Simulation summary

Li2MgO2 [P4_2/nmc] | HSE | cell volume per atom: 10 Å³/atom
Ba2Sr6LaAsS8 [P4_2/mnm] | r²SCAN+rVV10 | cell volume per atom: 29 Å³/atom
CsBa7Ni9Ru3Zn4GeAs15 [Pmm2] | r²SCAN | cell volume per atom: 21 Å³/atom
Ni2Np7O16 [I4_1/amd] | r²SCAN+U | cell volume per atom: 13 Å³/atom
Sc15VRu8OsPt7 [Cm] | r²SCAN | cell volume per atom: 17 Å³/atom
rock-salt ZnO | r²SCAN | cell volume per atom: 10 Å³/atom [observed: ZnO (P63mc): volume 11.90 Å³/atom (293 K, diffraction)]
Sn2IrO6 [Cmmm] | r²SCAN | cell volume per atom: 12 Å³/atom
Ti2TaMo2Ru2 [Pnma] | r²SCAN | cell volume per atom: 15 Å³/atom
Ba2SiS4 [Pnma] | r²SCAN+rVV10 | cell volume per atom: 26 Å³/atom
InZr2SiS2 [P-3m1] | r²SCAN | cell volume per atom: 22 Å³/atom
Zr3NbP8 [Pm] | r²SCAN | cell volume per atom: 16 Å³/atom
Mn4Fe10Si4Bi5 [Cmmm] | r²SCAN | cell volume per atom: 16 Å³/atom
SnS2 [I-42d] | r²SCAN+rVV10 | cell volume per atom: 27 Å³/atom
Mo2TcGe3Si3 [Cmme] | r²SCAN | cell volume per atom: 15 Å³/atom
Zn3Ta6N4 [R-3m] | r²SCAN | cell volume per atom: 13 Å³/atom
RbBr [Cmcm] | r²SCAN+rVV10 | cell volume per atom: 37 Å³/atom [observed: RbBr (Fm-3m): volume 40.65 Å³/atom (diffraction)]
VReSi4 [P6422] | r²SCAN | cell volume per atom: 13 Å³/atom
MgBeS2 [Pna21] | r²SCAN | cell volume per atom: 18 Å³/atom
RuGa2Al4 [Cmcm] | r²SCAN | cell volume per atom: 16 Å³/atom
ordered Mg0.25Zn2.75Ni2Ge [P1] | r²SCAN+rVV10 | cell volume per atom: 13 Å³/atom
La17GdCu6O36 [Cm] | r²SCAN+U | cell volume per atom: 15 Å³/atom
Mg3Ga2SnO8 [P2/m] | HSE | cell volume per atom: 11 Å³/atom
Zn13InAsS13 [R3] | r²SCANh | cell volume per atom: 20 Å³/atom
LaCoO3 [P6_3/mmc], no spin | r²SCAN | cell volume per atom: 11 Å³/atom [observed: LaCoO3 (Pm-3m): volume 11.15 Å³/atom (diffraction)]